DFT results

V6IrNi in Pm-3, Co substituting for Ir, 1 in 4; r²SCAN; electronic density of states near the Fermi level (within about 0.4 eV) 1.004 states/eV per atom
tetragonal intermetallic TaMn4Al3 in P4/mmm, (110) surface, thickness t = 10.6 Å; MACE-MPA-0 (machine-learned potential); specific surface energy 1.88 J/m²
MgPt5Al2 in I4/mmm; MACE-MPA-0 (machine-learned potential); G_VRH 70.34 GPa; isotropic Young's modulus in the Voigt–Reuss–Hill (VRH) scheme 185.8 GPa; C11 256.6 GPa; C12 128.7 GPa; C13 141.4 GPa; C33 218.7 GPa
monoclinic SnGe2 (tin germanide) in C2/m, (100) surface, 18.9 Å thick hydrogen-passivated film; EV93; E_vac − E_CBM 3.79 eV
tetragonal MnK2I5Cl in I4mm; HSE; ΔEf -1.07 eV per atom
tetragonal intermetallic CaMg5La4 in P4/mmm, (110) surface, thickness t = 11.1 Å; SOGGA; work function φ 3.06 eV
orthorhombic KPdH (potassium palladium hydride) in Cmcm, (100) surface, thickness t = 8.2 Å; HSE; specific surface energy 0.31 J/m²
hexagonal rhodium monoboride in P63/mmc, (10-10) surface, thickness t = 5.8 Å; GGA-PBEsol; electronic density of states near the Fermi level (within about 0.2 eV) 0.232 states/eV per atom
MgHgI2 in R-3m, (11-20) surface, 6.1 Å film; sX-LDA; E_vac − E_CBM 3.10 eV
monoclinic CdSnZnO3 (cadmium tin zinc oxide) in P21/m, Li_Zn, site fraction 1/4; OFR2 (remark: doubtful: it includes the strain energy of another functional's geometry); substitution energy E_sub -0.30 eV
Mo4As5P in Cm; PET-OMat-S (machine-learned potential); ΔEf -0.31 eV per atom
tetragonal Fe2Na2OSe2 in I4/mmm, (100) surface, thickness t = 8.0 Å; HSE12s; valence band maximum below the vacuum level 4.00 eV
Ag2CdSnTe4 in Fmm2; r²SCAN; lattice constant a 9.132 Å; cell length b 9.133 Å; lattice constant c 13.02 Å; mass per unit volume 5.857 g/cm3; average nearest-neighbor distance 2.790 Å; mean separation ⟨d⟩ between tin and its 4 closest neighbors 2.796 Å
tetragonal BaCuBiAs (barium copper bismuth arsenide) in P4/nmm; SevenNet-0 (machine-learned potential); minimum optical phonon frequency ω_min at the Γ point (imaginary modes negative) 21.32 cm-1
TlAsTe2 in R3m, (11-20) surface, 10.4 Å film; BEEF-vdW (remark: doubtful: it includes the strain energy of another functional's geometry); specific surface energy 0.22 J/m²
monoclinic STO in P21/m; HSE12; calculated Eg (direct) 6.421 eV [measured: SrTiO3 (cubic perovskite): smallest direct gap 3.75 eV (Γ-Γ)]
hexagonal Li6AsSb in P-6m2, neutral F_i, 24-atom supercell, referenced to the pure elements; SevenNet-l3i5 (machine-learned potential); formation energy -4.14 eV
triclinic Cs4Se2TeS3 in P1; HSE; mass per unit volume 3.841 g/cm3; average nearest-neighbor distance 2.804 Å; lattice constant a 6.997 Å; cell length b 7.056 Å; lattice constant c 8.505 Å; mean S NN distance 2.215 Å
monoclinic Sc5ZrN6 (scandium zirconium nitride) in C2/m; LDA (remark: doubtful: it includes the strain energy of another functional's geometry); ΔEf -2.43 eV per atom
tetragonal Zr3SiO8 in I-42m, neutral V_Zr (4-fold site), calculated in a cell of 24 atoms; OFR2; net spin magnetization integrated over the cell 4 Bohr magnetons; maximum spin magnetic moment on a single atom 0.642 Bohr magnetons
triclinic Pt4Se5STe2 in P1; r2SCAN+D3(BJ); mass per unit volume 9.412 g/cm3; average nearest-neighbor distance 2.510 Å; lattice constant a 6.416 Å; cell length b 6.432 Å; lattice constant c 7.573 Å; mean separation ⟨d⟩ between selenium and its 3 closest neighbors 2.536 Å
hexagonal intermetallic Ag3In in P63/mmc, (10-10) surface, thickness t = 10.2 Å; r²SCAN; average nearest-neighbor distance 2.892 Å; slab thickness d between the centres of the outermost atoms 8.464 Å; shortest interatomic distance 2.864 Å
Pd3Au2In3 in P63/mcm, Ag substituting for Au, 1 in 8; r²SCAN; lattice constant a 7.964 Å; lattice constant c 5.483 Å; average distance from the impurity site to the 8 nearest atoms 2.842 Å; volumetric strain based on volume per atom -0.099 %
rhombohedral MgAgCl3 (magnesium silver chloride) in R-3; GGA-PBEsol; electron effective mass 0.32 mₑ
tetragonal intermetallic CaNb2Ru3 in P4/mmm, Au_Ru (14-fold site), site fraction 1/12; AM05 (remark: doubtful: it includes the strain energy of another functional's geometry); substitution energy E_sub 1.02 eV
trigonal Hf2VN3 (hafnium vanadium nitride) in P-3m1, (10-10) surface, thickness t = 8.1 Å; GGA-PBEsol (remark: doubtful); specific surface energy 2.68 J/m²
hexagonal trinickel silicide in P63/mmc, Pt_Ni, site fraction 1/18; GGA-PBEsol; substitution energy E_sub 0.25 eV
tetragonal intermetallic Cr8Rh in I4/mmm, neutral N_i, 27-site supercell, μ_Rh at the Rh-rich limit; GGA-PBEsol; formation energy -0.52 eV
orthorhombic FeAl3Si2 (iron aluminum silicide) in Pbcn, Sb_Si, site fraction 1/8; PET-OMat-S (machine-learned potential); substitution energy E_sub 0.92 eV
cubic intermetallic La6NiSn2 in Fm-3m, Cu_Ni, site fraction 1/4; N12; electronic density of states near the Fermi level (within about 0.4 eV) 1.304 states/eV per atom
PtPdTe2Se2 in Pc, (010) surface, 19.6 Å film; r²SCAN; work function φ 4.64 eV
orthorhombic Fe2SrOSe2 in Pmmn; MS0 (remark: not the ground state); maximum spin magnetic moment on a single atom 3.495 Bohr magnetons [measured: ordered moment 3.5 μB (for Fe, 10 K, neutron powder diffraction)]